Calculated properties

ordered Cs₀.₅Rb₀.₅Ag₃Te₂ in C2/m, no. 12 (+1.6% [001] uniaxial strain) was studied in TPSSh, where its calculated band gap equals 2.63 eV.
Within PBEsol+DMFT, ZrFeSi in P4/nmm is found to have a calculated band gap of 0.00 eV.
Mo₂TiS₆ in P3̄1m, no. 162 (using the Hf₂TiS₆ cell parameters) was studied in HSEsol, where its calculated band gap equals 0.00 eV.
BaGe₇P₁₂ in R3̄, no. 148 (biaxially strained by +2% in the (0001) plane) was studied in hybrid DFT (HSE06), where its calculated band gap equals 1.57 eV. In experiments on unstrained BaGe7P12 (R-3), the band gap is 1.6 eV (powder, diffuse reflectance).
K2GeBr4 in I4/mmm was studied in DFT (r2SCAN), where its calculated band gap equals 1.31 eV.
Within DFT (r2SCAN), PtLi₇ in Fm3̄m, no. 225 is found to have a calculated band gap of 0.00 eV.
Within optB88-vdW, ordered Hf₀.₅Ti₀.₅Ga₂Al₃ in I4̄2m, no. 121 is found to have a calculated band gap of 0.00 eV.
tungsten diselenide in P6̄m2, no. 187 (at p = 2 GPa) was studied in HSE06+D3, where its calculated band gap equals 1.76 eV. Experimentally, WSe2 (P-6m2) has an optical gap of 1.74 eV (film, 1 layer, 0 K, photoluminescence of the neutral exciton).
Within DFT (LDA), ordered In₀.₂Ga₀.₆Al₀.₂Sb in Cm, no. 8 (+3% strain along [11̄00], no Poisson relaxation) is found to have a calculated band gap of 0.00 eV.
Within hybrid DFT (HSE06), Pd₂PtC₂ in C2, no. 5 (biaxially strained by -4.5% in the (010) plane) is found to have a calculated band gap of 0.00 eV.
Within WC, ReMn2Ga in Fm-3m is found to have a calculated band gap of 0.00 eV.
NbCu₂Al in Fm3̄m, no. 225 was studied in vdW-DF-C09, where its calculated band gap equals 0.00 eV.